Cu7Ni3 [C2/m], (010) in-plane biaxial strain of +3%, no out-of-plane cell relaxation | EAM (force field) | E_strain: 19.55 meV/atom | half-trace of the in-plane stress tensor (compression negative): 8.402 GPa
X2-scandium oxyorthosilicate, +0.75% equibiaxial strain in (001) | TASK | theoretical direct band gap: 5.707 eV
W2GePt3 [Cm] | PET-OMAD-S (machine-learned potential) | Voigt–Reuss–Hill shear modulus: 90.77 GPa | Young's modulus (Voigt–Reuss–Hill average): 244.9 GPa | Hill-averaged Poisson ratio: 0.349 | speed of sound (longitudinal, polycrystalline): 4.542 km s⁻¹ | aggregate shear-wave velocity VS: 2.188 km s⁻¹ | Debye temperature from elastic constants: 297.1 K
IrZrSr2O6 [C2/m] | hybrid DFT (HSE06) | net magnetic moment μ: 0.1 μ_B/atom
CrCoLa2O6 [R-3] | vdW-DF-C09 (remark: doubtful: it includes the strain energy of another functional's geometry) | E_form: -2.8 eV per atom
Co2Pt5Zr [I4/mmm], spin polarisation off | DFT-PBEsol | average volume per atom: 14 A^3/atom
ZnPtPdTe6 [P312] | hybrid DFT (HSE06) (remark: doubtful: it includes the strain energy of another functional's geometry) | E_form: -0.3 eV per atom
Pt2U [Cmcm] | DFT (r2SCAN) | DOS within ~0.2 eV of EF: 0.891 states/eV per atom | degree of spin polarisation around EF: 43.54 % | largest atomic spin magnetic moment: 1.905 μB
Ag6AsPSe8 [Pm] | DFT (LDA) (remark: doubtful: it includes the strain energy of another functional's geometry) | E_form: 0.0 eV per atom
B2Al3N4P [I-4m2] | DFT (LDA) | average electron effective mass: 0.39 m0
BaSiSb2O8 [C2/m], lattice fixed to that of BaSiP2O8 | DFT-PBEsol (remark: doubtful) | harmonic average of the effective mass of holes over crystal directions: 1.300 m0
SnCa2Ba4GeTe8 [C2/m], sheared by +1.5% between the [001] and [010] axes | DFT-PBEsol (remark: doubtful) | harmonic average of the effective mass of holes over crystal directions: 0.959 m0
MgLa2 [I4/mmm] | r2SCAN+rVV10 | average volume per atom: 33 A^3/atom
Cd4SSe2Te [Pmm2], P = 2 GPa | DFT-PBEsol (remark: doubtful) | harmonic average of the effective mass of holes over crystal directions: 0.149 m0
AlAuS2 [P42/m] | M05-2X | theoretical band gap Eg: 6.8 eV
Ge2Se3 [R-3] | rev-vdW-DF2 | DOS within ~0.2 eV of EF: 0.614 states/eV per atom
tungsten carbide (WC) [P63/mmc] | PET-MAD-S 1.6 (machine-learned potential) | average volume per atom: 11 A^3/atom; vs expt.: WC (P-6m2): volume 10.32 Å³/atom (diffraction)
CrNb2Ta3C6 [P3m1] | DFT (LDA) | DOS within ~0.4 eV of EF: 0.411 states/eV per atom | degree of spin polarisation around EF: 16.55 % | largest atomic spin magnetic moment: 1.601 μB
TlSrO6Br [P312] | DFT-PBEsol | Voigt–Reuss–Hill shear modulus: 32.72 GPa | Young's modulus (Voigt–Reuss–Hill average): 86.80 GPa | C11: 168.9 GPa | C12: 103.9 GPa | C13: 45.31 GPa | C33: 91.07 GPa
AgYSSe [P21] | DFT-PBEsol | average electron effective mass: 0.40 m0
NiPd2Ge4 [R-3m] | DFT-PBEsol (remark: without LO-TO splitting) | top zone-centre optical mode: 285 cm-1
CdCaPH [P63mc] | DFT-PBEsol | E_form: -0.6 eV per atom
AlCoRuZr [F-43m], lattice fixed to that of ZrRuCoGa | DFT-PBEsol | DOS within ~0.2 eV of EF: 0.162 states/eV per atom | average vF: 3.441 10⁵ m/s | Voigt–Reuss–Hill shear modulus: 98.74 GPa | Young's modulus (Voigt–Reuss–Hill average): 253.9 GPa | C11: 336.1 GPa | C12: 127.9 GPa
FeAgCo4 [Pmm2] | DFT-PBEsol | incompressibility: 191 GPa